Calculated properties

cubic SrTiO3 (Pm-3m)
functional: GGA-PBE
V/N: 12 Å³ per atom
measured: volume = 11.91 Å³/atom (diffraction)

Si2N2O (Cmc21)
functional: GGA-PBE
V/N: 12 Å³ per atom
measured: volume = 11.82 Å³/atom (diffraction)